| crystal | space group | system | functional | V/N [Å³ per atom] | experiment |
|---|---|---|---|---|---|
| BiSeCl | No. 62 | at 4.5 GPa | SevenNet-0 (machine-learned potential) | 26 | - |
| In₆GaP₇ | No. 160 | - | DFT-PBEsol | 25 | - |
| CaZnSi₂O₆ clinopyroxene | - | - | PET-OMat-S (machine-learned potential) | 12 | volume = 11.18 Å³/atom (diffraction) |
| Hf2SiC | P4/mmm | - | PET-OMAD-S (machine-learned potential) | 15 | - |
| rock-salt InSb | Fm-3m | -0.5% uniaxial strain along [111] | DFT-PBEsol | 28 | unstrained InSb (F-43m): volume = 33.98 Å³/atom (diffraction) |
| zinc-blende ZnS | No. 216 | - | DFT (LDA) | 19 | volume = 19.84 Å³/atom (diffraction) |
| Eu3MnTa2O9 | P-3m1 | - | PBE+U | 14 | - |
| ZnO | P4/nmm | - | r2SCAN+rVV10 | 13 | ZnO (P63mc): volume = 11.80 Å³/atom (diffraction) |
| TiSi₂O₆ | No. 21 | +1% biaxial strain in the (001) plane | rigid-ion Morse (force field) | 16 | - |
| Mg₂CaHgSe₄ | No. 160 | - | SevenNet-l3i5 (machine-learned potential) | 23 | - |
| ordered Mg₀.₂₅Zn₀.₇₅O | No. 25 | - | SCAN | 12 | - |
| FeNiB2 | Pmn21 | -2.4% biaxial strain in the (001) plane | PET-MAD-S 1.6 (machine-learned potential) | 7 | - |
| ScMn₄B₃O₁₀ | No. 8 | - | PBE+U | 11 | - |
| ordered Cd₀.₂₅Zn₀.₇₅S₀.₅Se₀.₅ | No. 156 | +2.4% uniaxial strain along [1-100] | SevenNet-0+D3(BJ) (machine-learned potential) | 23 | - |
| PdNi₃Si₄ | No. 6 | -1.5% biaxial strain in the (001) plane | PET-OMat-S (machine-learned potential) | 13 | - |
| MoSeO₄ | No. 10 | at 5 GPa | PET-OMat-S (machine-learned potential) | 12 | - |